Relaxed structures from a DFT study of interstitial Ag in La2O3 (Ia-3)

They can include metastable forms and reference structures, such as a clean host or a free molecule. Learned potentials proposed many of the starting structures, and made any amorphous part.

A periodic cell (AgLa64O96, charge -2, atomic moments summing to 0.4 μB), relaxed in r2SCAN:
161
Lattice="-11.3787 -11.3787 0 -11.3787 0 -11.3787 0 -11.3787 -11.3787" pbc="T T T"
O -12.754 -12.872 -21.873
O -16.185 -15.69 -21.261
O -18.563 -18.273 -21.18
La -14.581 -17.107 -19.91
Ag -14.223 -14.221 -19.913
La -13.863 -11.338 -19.916
La -17.107 -14.218 -19.553
La -11.37 -8.518 -19.577
O -9.885 -10.175 -18.651
O -18.595 -15.926 -18.634
O -12.264 -12.755 -18.567
O -18.21 -21.182 -18.522
O -15.925 -18.689 -18.524
O -15.57 -12.26 -18.443
O -21.155 -18.523 -18.222
O -12.943 -9.85 -18.209
O -15.69 -15.571 -17.954
La -14.238 -19.592 -17.058
La -17.112 -17.094 -17.054
La -11.456 -16.99 -17.146
La -19.928 -14.559 -17.058
La -8.515 -8.863 -17.054
La -11.368 -5.701 -17.059
La -14.22 -13.865 -17.028
La -17.096 -11.364 -17.022
La -11.363 -11.334 -17.044
O -15.475 -21.312 -15.892
O -12.97 -15.564 -15.858
O -9.758 -12.834 -15.872
O -15.491 -9.884 -15.863
O -18.684 -18.57 -15.835
O -12.554 -18.613 -15.63
O -18.271 -15.487 -15.574
O -10.146 -9.764 -15.568
O -12.532 -7.293 -15.614
O -21.302 -15.916 -15.464
O -9.942 -15.893 -15.524
O -15.928 -12.944 -15.54
O -7.124 -10.247 -15.477
O -15.614 -18.265 -15.446
O -12.834 -12.519 -15.448
La -17.06 -19.941 -14.514
La -11.371 -14.209 -14.545
La -19.582 -17.084 -14.204
La -13.901 -17.054 -14.233
La -14.559 -11.368 -14.208
La -8.826 -11.386 -14.196
La -3.165 -11.388 -14.211
La -13.886 -5.7 -14.24
La -11.388 -19.882 -13.931
La -17.072 -14.229 -13.892
La -5.697 -14.237 -13.906
La -11.361 -8.554 -13.896
O -12.835 -21.556 -12.999
O -9.944 -18.199 -12.975
O -15.603 -15.908 -12.954
O -18.522 -12.528 -12.981
O -12.83 -10.237 -12.955
O -9.875 -6.922 -12.994
O -21.553 -12.956 -12.873
O -7.123 -12.55 -12.926
O -12.519 -4.123 -12.907
O -12.536 -15.466 -12.829
O -10.203 -12.972 -12.824
O -15.919 -9.777 -12.834
O -4.515 -9.832 -12.814
O -6.818 -7.281 -12.812
O -12.972 -18.511 -12.553
O -7.31 -15.612 -12.581
O -4.097 -12.882 -12.59
O -12.958 -7.184 -12.584
O -18.643 -15.614 -12.519
O -15.483 -12.839 -12.515
O -9.784 -9.944 -12.51
La -8.558 -19.583 -11.397
La -11.387 -17.064 -11.385
La -14.225 -14.551 -11.374
La -19.896 -13.887 -11.39
La -8.521 -13.903 -11.369
La -17.075 -11.373 -11.386
La -11.373 -11.391 -11.371
La -14.218 -8.865 -11.383
La -2.831 -8.852 -11.386
La -8.505 -8.242 -11.371
La -11.353 -5.704 -11.425
La -5.684 -5.692 -11.364
La -14.224 -3.2 -11.418
La -5.606 -11.459 -11.296
O -9.802 -15.604 -10.221
O -12.966 -12.848 -10.214
O -18.671 -9.924 -10.231
O -7.235 -9.943 -10.207
O -15.504 -7.217 -10.239
O -4.091 -7.141 -10.219
O -9.757 -4.234 -10.238
O -12.876 -4.803 -10.003
O -10.238 -18.644 -9.927
O -15.905 -15.482 -9.908
O -18.204 -12.963 -9.919
O -6.899 -12.971 -9.874
O -12.539 -9.801 -9.913
O -1.143 -9.756 -9.923
O -10.181 -7.309 -9.924
O -12.846 -15.91 -9.792
O -9.927 -12.54 -9.778
O -15.608 -10.244 -9.794
O -4.184 -10.168 -9.785
O -7.134 -6.865 -9.785
O -9.85 -1.14 -9.816
La -11.381 -14.23 -8.859
La -17.079 -8.55 -8.871
La -5.679 -8.547 -8.854
La -11.336 -2.845 -8.892
La -8.863 -17.072 -8.543
La -19.582 -11.374 -8.53
La -13.893 -11.38 -8.534
La -8.215 -11.369 -8.522
La -8.853 -5.698 -8.549
La -3.171 -5.689 -8.528
La -11.392 -8.522 -8.211
La -5.686 -2.843 -8.206
O -15.596 -12.543 -7.276
O -9.935 -10.204 -7.283
O -12.883 -6.899 -7.28
O -1.46 -6.826 -7.272
O -7.139 -4.532 -7.292
O -12.537 -12.966 -7.155
O -4.531 -7.268 -7.154
O -10.167 -4.099 -7.195
O -10.241 -15.487 -7.149
O -6.888 -9.758 -7.145
O -9.832 -7.126 -6.864
O -7.265 -1.464 -6.851
O -7.312 -12.833 -6.832
O -12.978 -9.926 -6.844
O -4.102 -4.225 -6.849
La -14.218 -13.9 -5.692
La -17.055 -11.384 -5.687
La -11.382 -11.373 -5.697
La -8.564 -8.826 -5.698
La -2.854 -8.206 -5.687
La -5.696 -5.683 -5.695
La -8.544 -3.166 -5.705
O -7.286 -7.125 -4.559
O -1.58 -4.231 -4.553
O -9.803 -12.831 -4.547
O -10.248 -9.782 -4.254
O -6.864 -4.097 -4.248
O -4.529 -1.6 -4.24
O -12.844 -12.537 -4.112
O -7.194 -10.144 -4.075
O -4.237 -6.832 -4.115
La -11.374 -14.214 -3.174
La -5.707 -8.512 -3.175
La -8.864 -11.361 -2.866
La -8.243 -5.682 -2.877
O -4.231 -4.546 -1.621
O -6.925 -7.304 -1.503
O -9.764 -9.875 -1.236
La -11.333 -11.35 -0.015
La -5.705 -5.735 -0.028

A periodic cell (AgLa64O96, atomic moments summing to 0.7 μB), relaxed in r2SCAN:
161
Lattice="-11.3787 -11.3787 0 -11.3787 0 -11.3787 0 -11.3787 -11.3787" pbc="T T T"
O -12.885 -12.823 -21.693
O -16.003 -15.562 -21.313
O -18.54 -18.235 -21.179
La -14.582 -17.16 -19.917
Ag -14.222 -14.224 -19.913
La -13.867 -11.29 -19.91
La -17.157 -14.226 -19.557
La -11.36 -8.517 -19.574
O -9.907 -10.214 -18.65
O -18.563 -15.916 -18.64
O -15.622 -12.445 -18.573
O -18.22 -21.183 -18.531
O -15.916 -18.684 -18.533
O -12.448 -12.889 -18.513
O -21.162 -18.531 -18.224
O -12.949 -9.883 -18.221
O -15.558 -15.623 -18.137
La -14.227 -19.593 -17.055
La -17.082 -17.084 -17.056
La -11.405 -17.044 -17.097
La -19.93 -14.563 -17.05
La -11.366 -11.366 -17.053
La -8.523 -8.872 -17.064
La -11.376 -5.692 -17.066
La -14.229 -13.867 -16.976
O -15.478 -21.303 -15.898
O -18.664 -18.547 -15.882
O -12.966 -15.584 -15.893
O -9.78 -12.84 -15.896
O -15.487 -9.905 -15.899
O -12.539 -18.63 -15.616
O -18.232 -15.486 -15.598
O -15.917 -12.948 -15.571
O -10.194 -9.784 -15.59
O -12.534 -7.284 -15.606
O -15.606 -18.24 -15.47
O -21.296 -15.913 -15.474
O -9.927 -15.908 -15.506
O -12.844 -12.53 -15.454
O -7.141 -10.229 -15.479
La -17.064 -19.922 -14.54
La -11.366 -14.219 -14.544
La -19.577 -17.071 -14.214
La -13.897 -17.059 -14.222
La -14.562 -11.36 -14.204
La -8.848 -11.38 -14.214
La -3.169 -11.384 -14.223
La -13.883 -5.708 -14.242
La -11.382 -19.899 -13.91
La -17.069 -14.227 -13.888
La -5.7 -14.226 -13.905
La -11.374 -8.544 -13.887
O -12.841 -21.58 -12.978
O -9.926 -18.216 -12.97
O -15.601 -15.906 -12.959
O -18.527 -12.533 -12.974
O -12.84 -10.224 -12.954
O -9.899 -6.873 -12.973
O -7.14 -12.537 -12.945
O -12.53 -4.118 -12.874
O -12.533 -15.475 -12.839
O -21.589 -12.959 -12.85
O -10.208 -12.967 -12.835
O -15.914 -9.784 -12.841
O -4.531 -9.814 -12.831
O -6.838 -7.278 -12.833
O -7.287 -15.605 -12.556
O -4.1 -12.862 -12.554
O -12.968 -18.522 -12.548
O -18.642 -15.605 -12.532
O -15.482 -12.838 -12.528
O -9.788 -9.926 -12.529
O -12.959 -7.161 -12.544
La -14.22 -3.201 -11.468
La -8.545 -19.577 -11.386
La -11.382 -17.063 -11.382
La -14.22 -14.549 -11.374
La -19.891 -13.883 -11.396
La -8.533 -13.898 -11.374
La -17.066 -11.379 -11.378
La -11.375 -11.385 -11.372
La -5.664 -11.404 -11.353
La -14.221 -8.87 -11.381
La -2.842 -8.853 -11.391
La -8.523 -8.217 -11.378
La -11.363 -5.702 -11.392
La -5.682 -5.694 -11.372
O -9.794 -15.603 -10.218
O -12.961 -12.842 -10.214
O -18.663 -9.918 -10.226
O -7.256 -9.927 -10.22
O -15.5 -7.187 -10.228
O -4.098 -7.152 -10.22
O -9.765 -4.223 -10.227
O -10.226 -18.646 -9.919
O -15.904 -15.487 -9.915
O -18.215 -12.963 -9.92
O -6.866 -12.967 -9.895
O -12.541 -9.797 -9.913
O -1.153 -9.764 -9.914
O -10.206 -7.289 -9.918
O -12.824 -4.62 -9.869
O -12.841 -15.909 -9.795
O -9.918 -12.538 -9.788
O -15.61 -10.23 -9.794
O -4.207 -10.204 -9.791
O -7.145 -6.859 -9.789
O -9.882 -1.15 -9.81
La -11.379 -14.226 -8.859
La -17.088 -8.554 -8.874
La -5.684 -8.536 -8.859
La -11.287 -2.838 -8.891
La -8.868 -17.073 -8.54
La -19.576 -11.377 -8.531
La -13.898 -11.382 -8.532
La -8.215 -11.368 -8.531
La -8.854 -5.703 -8.538
La -3.169 -5.689 -8.531
La -11.388 -8.534 -8.209
La -5.684 -2.847 -8.209
O -15.603 -12.542 -7.271
O -9.926 -10.21 -7.281
O -12.864 -6.865 -7.279
O -1.458 -6.841 -7.271
O -7.149 -4.534 -7.283
O -12.538 -12.963 -7.152
O -6.866 -9.781 -7.152
O -4.529 -7.273 -7.154
O -10.202 -4.101 -7.175
O -10.227 -15.488 -7.148
O -9.815 -7.143 -6.851
O -7.269 -1.466 -6.853
O -7.302 -12.843 -6.84
O -12.97 -9.918 -6.845
O -4.103 -4.227 -6.849
La -14.22 -13.898 -5.691
La -11.383 -11.376 -5.694
La -5.705 -11.361 -5.673
La -8.547 -8.849 -5.694
La -2.85 -8.2 -5.685
La -5.692 -5.685 -5.694
La -8.533 -3.17 -5.699
La -5.683 -0.007 -5.686
O -9.802 -12.84 -4.537
O -7.282 -7.14 -4.542
O -1.581 -4.231 -4.539
O -10.23 -9.788 -4.239
O -6.858 -4.098 -4.237
O -4.531 -1.591 -4.229
O -12.843 -12.539 -4.105
O -7.172 -10.19 -4.097
O -4.229 -6.842 -4.112
La -11.374 -14.218 -3.178
La -5.696 -8.522 -3.181
La -8.869 -11.373 -2.857
La -8.22 -5.685 -2.859
O -4.223 -4.537 -1.615
O -6.878 -7.283 -1.482
O -9.783 -9.897 -1.19
La -11.363 -11.36 -0.016
La -5.704 -5.705 -0.02

A periodic cell (AgLa64O96, charge +2, atomic moments summing to 0.9 μB), relaxed in r2SCAN:
161
Lattice="-11.3787 -11.3787 0 -11.3787 0 -11.3787 0 -11.3787 -11.3787" pbc="T T T"
O -12.949 -12.771 -21.622
O -18.511 -18.185 -21.179
O -15.739 -15.331 -21.224
La -13.875 -11.223 -19.972
La -14.568 -17.225 -19.854
Ag -14.224 -14.225 -19.912
La -17.249 -14.276 -19.571
La -11.358 -8.521 -19.574
O -15.552 -12.72 -18.807
O -18.577 -15.955 -18.614
O -12.707 -13.118 -18.602
O -9.933 -10.261 -18.646
O -18.245 -21.162 -18.534
O -15.903 -18.702 -18.512
O -21.186 -18.548 -18.218
O -15.497 -15.677 -18.202
O -12.955 -9.927 -18.226
La -11.382 -11.388 -17.056
La -8.548 -8.88 -17.063
La -14.215 -19.617 -17.027
La -17.094 -17.11 -17.035
La -19.942 -14.574 -17.041
La -14.277 -13.965 -16.9
O -15.502 -21.298 -15.905
O -18.683 -18.549 -15.887
O -12.963 -15.621 -15.876
O -9.815 -12.846 -15.923
O -15.487 -9.922 -15.933
O -12.526 -18.644 -15.61
O -18.231 -15.502 -15.595
O -15.951 -12.941 -15.61
O -10.279 -9.836 -15.625
O -12.541 -7.274 -15.592
O -15.617 -18.251 -15.461
O -21.298 -15.913 -15.48
O -9.909 -15.913 -15.487
O -12.859 -12.565 -15.492
O -7.18 -10.23 -15.491
La -17.096 -19.931 -14.54
La -11.364 -14.238 -14.535
La -19.597 -17.069 -14.207
La -13.898 -17.086 -14.2
La -14.563 -11.364 -14.213
La -8.876 -11.384 -14.22
La -3.167 -11.356 -14.246
La -13.886 -5.706 -14.231
La -11.349 -19.892 -13.908
La -17.076 -14.227 -13.884
La -5.701 -14.205 -13.913
La -11.393 -8.539 -13.886
O -12.827 -21.572 -12.984
O -9.887 -18.215 -12.956
O -15.608 -15.906 -12.967
O -18.529 -12.533 -12.969
O -7.155 -12.532 -12.962
O -12.855 -10.21 -12.966
O -21.596 -12.944 -12.853
O -15.91 -9.795 -12.853
O -9.953 -6.819 -12.919
O -12.533 -15.488 -12.834
O -10.227 -12.96 -12.847
O -4.541 -9.8 -12.836
O -6.873 -7.274 -12.837
O -12.497 -4.126 -12.837
O -4.101 -12.824 -12.572
O -9.805 -9.904 -12.552
O -12.945 -18.528 -12.543
O -18.653 -15.597 -12.543
O -7.251 -15.6 -12.527
O -15.48 -12.836 -12.549
O -12.963 -7.148 -12.512
La -14.168 -3.103 -11.546
La -8.52 -19.564 -11.384
La -11.377 -17.065 -11.375
La -14.223 -14.552 -11.377
La -19.885 -13.873 -11.408
La -8.557 -13.897 -11.39
La -17.06 -11.382 -11.379
La -11.391 -11.383 -11.375
La -5.694 -11.384 -11.375
La -14.232 -8.873 -11.376
La -2.851 -8.83 -11.417
La -8.538 -8.209 -11.376
La -11.374 -5.713 -11.367
La -5.694 -5.683 -11.379
O -9.793 -15.606 -10.211
O -12.971 -12.838 -10.215
O -18.642 -9.896 -10.226
O -7.279 -9.925 -10.224
O -15.492 -7.142 -10.22
O -4.112 -7.145 -10.233
O -9.797 -4.221 -10.223
O -10.202 -18.664 -9.913
O -15.906 -15.49 -9.917
O -18.214 -12.96 -9.925
O -6.884 -12.99 -9.912
O -12.546 -9.791 -9.916
O -1.162 -9.745 -9.932
O -10.233 -7.265 -9.908
O -12.84 -15.91 -9.793
O -9.928 -12.533 -9.802
O -15.612 -10.214 -9.796
O -4.228 -10.194 -9.792
O -7.162 -6.851 -9.796
O -9.868 -1.114 -9.832
O -12.894 -4.348 -9.639
La -11.385 -14.222 -8.858
La -17.087 -8.547 -8.87
La -5.699 -8.514 -8.872
La -11.195 -2.793 -8.873
La -8.886 -17.081 -8.527
La -19.558 -11.367 -8.542
La -13.902 -11.38 -8.526
La -8.228 -11.372 -8.546
La -8.842 -5.702 -8.529
La -3.169 -5.692 -8.538
La -11.372 -8.558 -8.201
La -5.682 -2.85 -8.21
O -15.607 -12.541 -7.273
O -9.91 -10.222 -7.276
O -12.838 -6.876 -7.276
O -1.458 -6.858 -7.27
O -7.141 -4.541 -7.27
O -6.839 -9.807 -7.165
O -4.526 -7.284 -7.152
O -10.181 -4.081 -7.157
O -10.234 -15.49 -7.144
O -12.54 -12.961 -7.149
O -7.275 -1.465 -6.86
O -7.272 -12.849 -6.847
O -12.957 -9.924 -6.835
O -9.791 -7.147 -6.849
O -4.098 -4.233 -6.85
La -14.224 -13.895 -5.689
La -11.377 -11.385 -5.689
La -5.697 -11.353 -5.703
La -8.533 -8.862 -5.699
La -2.839 -8.197 -5.69
La -11.37 -5.683 -5.694
La -5.68 -5.69 -5.695
La -0.015 -5.686 -5.688
La -8.506 -3.172 -5.681
La -5.694 -0.005 -5.696
O -9.793 -12.85 -4.526
O -7.267 -7.166 -4.518
O -1.591 -4.231 -4.514
O -7.119 -10.25 -4.153
O -10.197 -9.794 -4.234
O -6.836 -4.109 -4.223
O -4.533 -1.576 -4.233
O -12.838 -12.541 -4.099
O -4.217 -6.859 -4.101
La -11.369 -14.22 -3.183
La -5.679 -8.531 -3.184
La -8.852 -11.376 -2.863
La -8.19 -5.684 -2.85
O -4.208 -4.501 -1.576
O -6.788 -7.232 -1.444
O -9.764 -9.897 -1.181
La -11.353 -11.339 -0.032
La -5.686 -5.678 -0.015

A periodic cell (AgLa32O48, charge +3), relaxed in r2SCAN with forces of up to 0.35 eV/Å left:
81
Lattice="0 0 -11.3787 0 11.3787 0 11.3787 0 0" pbc="T T T"
La 11.362 5.7 -11.374
O 9.822 9.905 -10.297
O 4.065 1.481 -10.182
O 1.571 7.171 -10.229
O 10.128 1.665 -9.954
O 1.197 4.112 -9.932
O 7.598 4.09 -9.892
O 6.859 7.253 -9.901
O 4.492 9.8 -9.923
O 4.243 4.58 -9.817
O 9.921 6.906 -9.775
O 1.459 10.236 -9.835
O 7.136 1.293 -9.702
La 0.03 8.558 -8.878
La 5.475 2.866 -8.805
La 8.785 11.169 -8.633
Ag 8.509 2.864 -8.54
La 2.515 5.741 -8.545
La 3.132 11.354 -8.528
La 8.245 5.932 -8.435
La 0.17 2.852 -8.265
La 5.618 8.537 -8.201
O 9.898 4.431 -7.372
O 1.405 1.137 -7.25
O 7.108 10.189 -7.301
O 9.421 1.641 -7.191
O 4.2 6.848 -7.242
O 1.15 7.294 -7.157
O 10.173 9.847 -7.17
O 4.457 1.602 -7.136
O 6.918 4.05 -7.126
O 1.588 4.233 -6.887
O 7.203 7.194 -6.772
O 4.081 9.922 -6.845
La 5.673 0.015 -5.695
La 2.81 2.525 -5.653
La 0.018 5.71 -5.697
La 5.637 5.702 -5.65
La 2.828 8.213 -5.685
La 8.505 8.886 -5.663
La 0.005 11.335 -5.654
La 8.496 3.214 -5.481
O 9.797 7.165 -4.568
O 1.513 9.948 -4.576
O 7.276 1.464 -4.499
O 4.059 4.234 -4.506
O 1.11 1.57 -4.239
O 10.242 4.152 -4.222
O 4.514 7.267 -4.219
O 6.829 9.816 -4.219
O 4.2 1.163 -4.115
O 7.116 4.534 -4.064
O 1.432 6.841 -4.132
O 9.9 10.227 -4.11
La 5.628 2.84 -3.16
La 11.352 8.53 -3.173
La 8.856 5.747 -2.855
La 2.505 0.009 -2.85
La 3.145 5.705 -2.843
La 8.176 11.351 -2.838
La 0.024 2.875 -2.532
La 5.679 8.557 -2.518
O 9.917 1.181 -1.628
O 1.454 4.551 -1.575
O 7.135 6.864 -1.579
O 4.224 10.252 -1.568
O 6.793 1.565 -1.47
O 4.543 4.143 -1.455
O 10.204 7.277 -1.471
O 1.136 9.828 -1.481
O 1.595 1.481 -1.185
O 9.757 4.253 -1.196
O 4.148 7.134 -1.123
O 7.233 9.929 -1.127
La 8.541 2.503 -0.208
La 0.015 0.011 -0.037
La 5.633 0.005 -0.001
La 2.846 3.193 -0.04
La 5.656 5.748 -0.03
La 8.527 8.212 -0.029
La 2.824 8.863 -0.036

A periodic cell (AgLa32O48, atomic moments summing to 0.7 μB), relaxed in r2SCAN with forces of up to 0.19 eV/Å left:
81
Lattice="0 0 -11.3787 0 11.3787 0 11.3787 0 0" pbc="T T T"
La 5.675 0.013 -11.375
La 8.51 2.532 -11.37
La 5.641 5.719 -11.338
O 1.46 7.143 -10.316
O 4.093 1.486 -10.216
O 7.237 4.241 -10.209
O 9.744 9.914 -10.214
O 10.185 1.585 -9.91
O 1.148 4.067 -9.901
O 6.844 7.277 -9.884
O 4.605 9.884 -9.914
O 7.13 1.174 -9.78
O 4.18 4.522 -9.768
O 9.868 6.833 -9.792
O 1.419 10.303 -9.844
La 5.677 2.855 -8.851
La 11.29 8.52 -8.883
Ag 2.879 8.47 -8.584
La 8.837 0.006 -8.528
La 3.182 0.066 -8.529
La 2.457 5.589 -8.514
La 8.195 5.669 -8.516
La 11.35 2.81 -8.19
La 5.774 8.532 -8.161
O 1.457 1.154 -7.26
O 9.901 4.505 -7.265
O 7.158 10.224 -7.251
O 4.226 6.747 -7.161
O 10.195 9.778 -7.153
O 4.514 1.606 -7.138
O 6.845 4.087 -7.133
O 1.071 7.186 -7.132
O 9.781 1.444 -6.84
O 1.557 4.183 -6.828
O 7.286 7.154 -6.834
O 4.148 9.932 -6.744
La 5.682 0.006 -5.663
La 2.832 2.518 -5.662
La 8.518 3.152 -5.672
La 5.681 5.677 -5.657
La 11.355 5.664 -5.67
La 8.533 8.868 -5.656
La 0 11.351 -5.703
La 2.836 8.175 -5.615
O 7.268 1.46 -4.499
O 4.084 4.224 -4.499
O 9.772 7.146 -4.513
O 1.565 9.902 -4.519
O 1.136 1.571 -4.228
O 10.185 4.086 -4.215
O 4.521 7.264 -4.189
O 6.848 9.788 -4.21
O 4.214 1.171 -4.082
O 7.14 4.503 -4.075
O 1.45 6.84 -4.076
O 9.913 10.214 -4.099
La 11.348 8.519 -3.16
La 5.676 2.848 -3.144
La 2.488 0.011 -2.861
La 8.201 0 -2.83
La 3.16 5.676 -2.817
La 8.832 5.681 -2.838
La 11.351 2.84 -2.517
La 5.685 8.533 -2.513
O 9.892 1.174 -1.582
O 1.44 4.51 -1.586
O 7.115 6.84 -1.561
O 4.199 10.214 -1.599
O 6.85 1.597 -1.453
O 10.184 7.269 -1.454
O 1.129 9.797 -1.484
O 4.517 4.116 -1.432
O 1.573 1.458 -1.17
O 9.753 4.22 -1.173
O 4.077 7.169 -1.159
O 7.261 9.918 -1.16
La 2.817 8.888 -0.097
La 11.349 0.004 -0.007
La 2.826 3.152 -0.009
La 11.342 5.67 -0.001
La 8.502 8.201 -0.001

A periodic cell (AgLa32O48, charge +2, atomic moments summing to 0.9 μB), relaxed in r2SCAN with forces of up to 0.25 eV/Å left:
81
Lattice="0 0 -11.3787 0 11.3787 0 11.3787 0 0" pbc="T T T"
O 7.269 4.22 -10.252
O 4.104 1.476 -10.235
O 9.791 9.935 -10.218
O 1.45 7.069 -10.083
O 10.238 1.574 -9.938
O 1.129 4.145 -9.911
O 6.822 7.269 -9.947
O 4.521 9.787 -9.933
O 7.162 1.163 -9.82
O 4.266 4.503 -9.826
O 9.851 6.921 -9.807
O 1.482 10.249 -9.819
La 5.711 2.813 -8.882
La 0.003 8.744 -8.845
Ag 11.269 5.764 -8.694
La 8.056 5.705 -8.563
La 8.838 0.025 -8.545
La 2.742 5.631 -8.481
La 3.216 11.375 -8.54
La 0.07 2.698 -8.227
La 5.706 8.571 -8.212
O 10.007 4.609 -7.413
O 1.491 1.099 -7.269
O 4.268 6.87 -7.255
O 7.163 10.228 -7.278
O 4.557 1.574 -7.165
O 6.863 4.116 -7.167
O 1.12 7.2 -7.16
O 10.217 9.849 -7.144
O 9.809 1.505 -6.88
O 1.65 4.197 -6.874
O 7.266 7.167 -6.858
O 4.114 9.904 -6.854
La 11.377 0.02 -5.662
La 2.887 2.494 -5.692
La 8.509 3.151 -5.695
La 5.715 5.703 -5.66
La 2.846 8.22 -5.695
La 8.543 8.86 -5.694
La 5.698 11.364 -5.692
La 0.087 5.655 -5.558
O 7.306 1.473 -4.564
O 9.825 7.131 -4.553
O 4.124 4.226 -4.546
O 1.589 9.919 -4.541
O 10.202 4.073 -4.269
O 1.189 1.581 -4.232
O 4.516 7.292 -4.239
O 6.862 9.786 -4.23
O 4.251 1.142 -4.095
O 7.159 4.518 -4.118
O 1.485 6.859 -4.082
O 9.919 10.22 -4.11
La 5.7 2.831 -3.183
La 11.377 8.56 -3.195
La 8.208 0 -2.859
La 3.213 5.683 -2.867
La 8.834 5.699 -2.892
La 2.536 11.37 -2.847
La 11.37 2.8 -2.563
La 5.675 8.546 -2.534
O 1.465 4.51 -1.658
O 9.923 1.158 -1.608
O 7.142 6.868 -1.622
O 6.863 1.579 -1.478
O 4.512 4.073 -1.477
O 10.191 7.3 -1.501
O 1.178 9.768 -1.463
O 4.2 10.185 -1.544
O 1.586 1.464 -1.177
O 9.807 4.245 -1.208
O 7.269 9.915 -1.169
O 4.071 7.133 -1.142
La 0.033 5.706 -0.273
La 5.704 5.669 -0.059
La 5.69 0.011 -0.011
La 11.376 0.002 -0.047
La 8.543 2.518 -0.023
La 2.847 3.163 -0.021
La 8.504 8.239 -0.029
La 2.854 8.859 -0.004

A periodic cell (AgLa32O48, charge +2, atomic moments summing to 0.9 μB), relaxed in r2SCAN with forces of up to 0.22 eV/Å left:
81
Lattice="0 0 -11.3787 0 11.3787 0 11.3787 0 0" pbc="T T T"
O 4.109 1.467 -10.237
O 7.265 4.206 -10.232
O 1.56 7.163 -10.214
O 9.795 9.903 -10.176
O 10.252 1.502 -9.913
O 1.134 4.128 -9.94
O 6.826 7.259 -9.924
O 4.529 9.794 -9.928
O 7.112 1.176 -9.825
O 4.203 4.527 -9.814
O 9.886 6.792 -9.813
O 1.46 10.222 -9.762
La 5.666 2.875 -8.884
La 11.319 8.357 -8.852
Ag 0.159 0 -8.538
La 2.524 5.683 -8.544
La 8.152 5.685 -8.54
La 3.338 11.374 -8.54
La 8.652 11.365 -8.548
La 11.326 3.012 -8.234
La 5.668 8.491 -8.201
O 1.466 1.149 -7.314
O 9.885 4.567 -7.272
O 4.202 6.839 -7.27
O 7.111 10.189 -7.259
O 4.534 1.573 -7.153
O 6.831 4.1 -7.159
O 10.253 9.863 -7.175
O 1.136 7.239 -7.147
O 9.801 1.456 -6.92
O 1.563 4.206 -6.871
O 7.262 7.158 -6.848
O 4.108 9.898 -6.847
La 2.863 2.534 -5.683
La 8.501 3.17 -5.695
La 5.677 5.697 -5.694
La 11.366 5.681 -5.657
La 2.824 8.206 -5.688
La 8.527 8.846 -5.69
La 5.666 11.353 -5.655
La 11.302 0.019 -5.498
O 7.266 1.448 -4.553
O 4.08 4.214 -4.549
O 9.774 7.142 -4.535
O 1.549 9.933 -4.526
O 1.173 1.607 -4.235
O 10.187 4.091 -4.237
O 4.505 7.266 -4.229
O 6.856 9.762 -4.238
O 4.222 1.169 -4.101
O 7.142 4.516 -4.128
O 1.452 6.839 -4.106
O 9.891 10.197 -4.064
La 5.687 2.853 -3.174
La 11.368 8.488 -3.178
La 2.535 11.371 -2.852
La 8.154 11.372 -2.857
La 3.158 5.682 -2.849
La 8.835 5.681 -2.846
La 11.366 2.869 -2.535
La 5.679 8.523 -2.532
O 9.889 1.163 -1.64
O 1.448 4.518 -1.603
O 7.134 6.854 -1.586
O 4.218 10.202 -1.597
O 6.852 1.597 -1.471
O 4.504 4.095 -1.476
O 10.186 7.278 -1.47
O 1.169 9.756 -1.471
O 1.549 1.433 -1.179
O 9.78 4.216 -1.169
O 4.081 7.153 -1.152
O 7.268 9.918 -1.157
La 11.3 11.344 -0.202
La 11.367 5.687 -0.054
La 5.667 0.008 -0.048
La 8.52 2.519 -0.022
La 2.825 3.161 -0.016
La 5.681 5.664 -0.015
La 8.496 8.188 -0.007
La 2.86 8.829 -0.023

A periodic cell (AgLa32O48, charge +3), relaxed in HSE06:
81
Lattice="0 0 -11.3787 0 11.3787 0 11.3787 0 0" pbc="T T T"
La 2.86 3.174 -11.371
La 5.7 11.366 -11.376
O 9.838 10.041 -10.299
O 4.125 1.471 -10.223
O 7.262 4.278 -10.219
O 1.554 7.154 -10.214
O 10.207 1.659 -9.943
O 1.17 4.097 -9.912
O 4.495 9.76 -9.927
O 1.519 10.294 -9.851
O 7.152 1.2 -9.796
O 4.241 4.571 -9.805
O 7.16 7.603 -9.721
O 9.77 7.199 -9.452
La 5.663 2.849 -8.878
La 0.239 8.604 -8.87
La 8.894 0.174 -8.649
La 3.189 0.03 -8.549
La 2.499 5.657 -8.519
Ag 8.534 8.533 -8.533
La 8.172 5.514 -8.418
La 0.026 2.838 -8.188
La 5.45 8.461 -8.196
O 7.298 9.867 -7.614
O 1.447 1.116 -7.262
O 9.915 4.488 -7.271
O 9.908 9.463 -7.346
O 4.518 1.589 -7.155
O 4.169 6.771 -7.216
O 6.86 4.028 -7.124
O 1.194 7.305 -7.14
O 4.134 9.912 -6.853
O 9.805 1.409 -6.848
O 1.564 4.216 -6.844
O 7.23 7.024 -6.767
La 2.827 2.514 -5.695
La 11.367 5.698 -5.691
La 0.022 0.035 -5.63
La 5.627 0.05 -5.65
La 8.546 3.138 -5.641
La 5.656 5.628 -5.643
La 2.837 8.18 -5.635
La 8.45 8.736 -5.496
O 7.242 1.448 -4.545
O 4.066 4.178 -4.47
O 9.781 7.125 -4.463
O 1.559 9.912 -4.54
O 1.117 1.542 -4.26
O 6.792 9.817 -4.261
O 4.232 1.116 -4.159
O 10.224 4.111 -4.222
O 4.527 7.24 -4.196
O 9.893 10.174 -4.152
O 7.151 4.479 -4.058
O 1.46 6.847 -4.104
La 5.678 2.829 -3.162
La 0.019 8.527 -3.175
La 8.202 0.039 -2.865
La 8.866 5.647 -2.823
La 3.173 5.694 -2.84
La 2.515 11.372 -2.849
La 0.011 2.857 -2.525
La 5.669 8.539 -2.512
O 9.916 1.208 -1.63
O 4.228 10.22 -1.584
O 6.843 1.575 -1.465
O 1.456 4.571 -1.529
O 7.175 6.893 -1.536
O 1.161 9.826 -1.492
O 4.571 4.145 -1.428
O 10.275 7.248 -1.427
O 1.623 1.508 -1.218
O 7.286 9.941 -1.225
O 9.825 4.239 -1.143
O 4.129 7.154 -1.149
La 8.618 8.33 -0.192
La 5.666 5.653 -0.058
La 2.852 8.886 -0.053
La 0.033 0.06 -0.046
La 8.522 2.55 -0.047
La 0.062 5.636 -0.038
